Simulation summary

With r2SCAN+D3(BJ)-ATM, we obtain for a (110)-oriented BSbO4 surface (space group I4_1/amd) (thickness t = 4.4 Å) an electron affinity of 6.31 eV.
With AM05, we obtain for the (010) surface of Li2PdO2 (space group Immm) (5.7 Å film) an electron affinity of 3.31 eV.
With PBE, we obtain for a (111)-oriented vacancy-ordered double perovskite Cs2PtI6 surface (thickness t = 19.5 Å) an electron affinity of 4.67 eV.
With vdW-DF-C09, we obtain for a (11-20)-oriented CdSnP2 surface (space group R3m) (thickness t = 4.2 Å) an electron affinity of 4.09 eV. Measurements on CdSnP2 (chalcopyrite, I-42d) find an electron affinity of 4.41 eV.
With HSE06+D3(BJ), we obtain for a (110)-oriented InSb surface (thickness t = 11.7 Å) an electron affinity of 3.83 eV. Experimentally, it has an electron affinity of 4.59 eV (single crystal, (110) face, photoelectric threshold minus gap).
With PBEsol, we obtain for a (100)-oriented theta-Al2O3 surface (space group C2/m) (thickness t = 5.8 Å) an electron affinity of 2.96 eV. When Al2O3 (phase not stated) is measured, the electron affinity is 1.92 eV.
With PW91, we obtain for a (010)-oriented BaPSe3 surface (space group P2_1/c) (thickness t = 8.1 Å) an electron affinity of 4.32 eV.
With HSE06, we obtain for a sheet of MnCl3 (space group P3_212) (2 layers thick) (remark: not the ground state) an electron affinity of 6.36 eV.
Calculations on the (11-20) surface of Al2NP (space group P3m1) (7.0 Å film) with PBE yield an electron affinity of 3.79 eV.
With PW91, we obtain for a (10-10)-oriented AlN surface (thickness t = 13.5 Å) an electron affinity of 3.04 eV. Experiment gives AlN (P63mc) an electron affinity of 1.9 eV.
With LDA, we obtain for a sheet of Bi2Te3 (space group R-3m) (2 layers thick) an electron affinity of 4.74 eV. Measurements on Bi2Te3 (R-3m) find an electron affinity of 5.2 eV.
With PBE, we obtain for a (100)-oriented GaAl4As5 surface (space group I-4) (thickness t = 9.0 Å) an electron affinity of 4.35 eV.
With PBE+D3(BJ), we obtain for a sheet of InGaSe2 (space group R3m) (3 layers thick) (remark: doubtful) an electron affinity of 4.85 eV.
With PBEsol+D3, we obtain for a (001)-oriented CdO surface (space group P4_2/mnm) (thickness t = 7.2 Å) an electron affinity of 4.95 eV.
Calculations on a (111)-oriented Si surface (12.6 Å film with H-terminated surfaces) with PBEsol yield an electron affinity of 3.88 eV.
Calculations on the (11-20) surface of AgInTe2 (space group R3m) (6.6 Å film) with PBEsol yield an electron affinity of 4.56 eV.
Calculations on a (10-10)-oriented α-quartz SiO2 surface (thickness t = 15.9 Å) with PBEsol yield an electron affinity of 4.98 eV. Experimentally, SiO2 (amorphous) has an electron affinity of 0.9 eV (300 K, approximate).
With PBE0@PBE, we obtain for a (010)-oriented In2GaP2As surface (space group Imm2) (thickness t = 8.2 Å) an electron affinity of 3.39 eV.
Calculations on a (10-10)-oriented K2TiF6 surface (space group P-3m1) (thickness t = 10.1 Å) with PBE yield an electron affinity of 2.63 eV.
With HSE06+D3(BJ)-ATM, we obtain for a sheet of W4MoS10 (space group Cm) (1 layer thick) an electron affinity of 3.72 eV.
With r2SCAN+D3(BJ), we obtain for a (10-10)-oriented GaN surface (thickness t = 11.2 Å) an electron affinity of 4.09 eV. When it is measured, the electron affinity is 4.06 eV ((10-10) face, scanning tunnelling spectroscopy in vacuum).
With PBE+D3(BJ), we obtain for a sheet of SbBr3 (space group R-3) (2 layers thick) an electron affinity of 4.20 eV.
With PBEsol, we obtain for a (110)-oriented zircon-type ScPO4 surface (space group I4_1/amd) (thickness t = 4.7 Å) an electron affinity of 3.64 eV.
With PBE0@PBE, we obtain for a (010)-oriented SiGe2N4 surface (space group P2_1/m) (thickness t = 7.6 Å) an electron affinity of 4.09 eV.
Calculations on a (11-20)-oriented CdHgSTe surface (space group P3m1) (thickness t = 8.9 Å) with r2SCAN+D4 yield an electron affinity of 4.45 eV.
With PBE+D3, we obtain for a (010)-oriented Na2Ag3Cl5 surface (space group C2/m) (thickness t = 3.9 Å) an electron affinity of 2.49 eV.
Calculations on the (11-20) surface of ZnSiPAs (space group R3m) (3.8 Å film) with LDA yield an electron affinity of 4.51 eV.
Calculations on a sheet of gamma-GaSe (space group R3m) (2 layers thick) with HSE06@PBE yield an electron affinity of 3.62 eV. Measurements on GaSe (phase not stated) find an electron affinity of 3.35 eV.
Calculations on a (101)-oriented Bi2O2Se surface (space group I4/mmm) (thickness t = 3.7 Å) with PBE+D3(BJ) yield an electron affinity of 3.44 eV.
With r²SCAN, we obtain for a (11-20)-oriented InGaP2 surface (space group P3m1) (thickness t = 4.0 Å) an electron affinity of 3.71 eV.
With HSE06@PBE, we obtain for a sheet of PbBr2 (space group P6_3mc) (3 layers thick) (remark: doubtful) an electron affinity of 4.03 eV.
Calculations on a (010)-oriented AgCuS surface (space group Cmcm) (thickness t = 10.3 Å) with PBE yield an electron affinity of 4.33 eV.